Simulation summary

[DFT (PBEsol)] ordered Hf0.75Zr0.25O2 (No. 1): formation energy from the elements = -3.66 eV/atom
[HSE06@PBE] Sn2S3Se (Imm2), -0.75% biaxial strain in the (001) plane: calculated direct band gap = 1.387 eV
[revPBE] face-centered cubic Pt: volume = 15.8 Å³ per atom [observed: volume 15.09 Å³/atom (diffraction)]
[PBE+D3(BJ)] Sb2Te3 (R-3m), -2% biaxial strain in the (0001) plane (remark: without LO-TO splitting): highest-frequency Γ mode without LO–TO splitting = 175 cm⁻¹ [observed: unstrained Sb2Te3 (rhombohedral, R-3m): highest zone-centre phonon 165 cm⁻¹ (Raman spectroscopy)]
[DFT (PBEsol)] HfWN2 (No. 187), +3.38% [0001]/[11-20] shear strain: average nearest-neighbor distance = 2.150 Å, shortest center-to-vertex distance in the Hf coordination polyhedron = 2.252 Å, maximum distance from Hf to its first-shell neighbors = 2.339 Å
[DFT (PBEsol)] In2GaTe2Se (No. 156), (0001) plane strained biaxially by -4.5%: lattice parameter along the a axis = 4.029 Å, lattice parameter c = 10.73 Å, mass density = 6.977 g/cm³, average nearest-neighbor distance = 2.895 Å, shortest center-to-vertex distance in the In coordination polyhedron = 2.859 Å, maximum distance from In to its first-shell neighbors = 3.042 Å
[DFT (PBEsol)] cubic perovskite KNbO3: calculated E_gap = 1.46 eV
[PBE+U] RbFeTiO4 (Imm2): lattice parameter along the a axis = 5.919 Å, b lattice parameter = 9.021 Å, lattice parameter c = 10.39 Å
[r2SCAN meta-GGA] monoclinic LaTaO4, uniaxially strained by +1% along [010] (remark: doubtful): electron effective mass = 0.97 mₑ
[PBE0@PBE] Mg4ZrN4 (P-43m), +0.5% biaxial strain in the (001) plane: calculated E_gap = 4.17 eV
[DFT (PBEsol)] Lu (No. 194), uniaxially strained by -0.75% along [0001]: calculated E_gap = 0.00 eV [observed: unstrained Lu (P63/mmc): band gap 0 eV (a metal, no gap)]
[MACE-MPA-0 (machine-learned potential)] ordered KTa0.5Nb0.5O3 (No. 6): volume = 13.4 Å³ per atom
[HSE06 hybrid DFT] SnHfS2Se2, 2D sheet: calculated direct band gap = 0.973 eV
[BLYP] Ga4NP3 (No. 160) (remark: doubtful: it includes the strain energy of another functional's geometry): formation energy from the elements = -0.29 eV/atom
[PBE+D3(BJ)] S (No. 154), uniaxially strained by +1.5% along [1-100]: wavenumber of the lowest-lying optical phonon at the Brillouin zone centre (negative if imaginary) = 131.6 cm⁻¹
[PET-OMAD-S (machine-learned potential)] fcc Ir: G_VRH = 260.1 GPa, E_VRH = 637.1 GPa, elastic constant C11 = 675.4 GPa, elastic constant C12 = 240.9 GPa, elastic constant C44 = 293.4 GPa, Voigt-Reuss-Hill Poisson ratio ν_VRH = 0.225 [observed: shear modulus 214 GPa, Young's modulus 517 GPa, C11 600 GPa (single crystal, 294 K), C12 242 GPa (single crystal, 300 K), C44 256 GPa (single crystal, 300 K), Poisson's ratio 0.26 (fcc, 298 K, annealed)]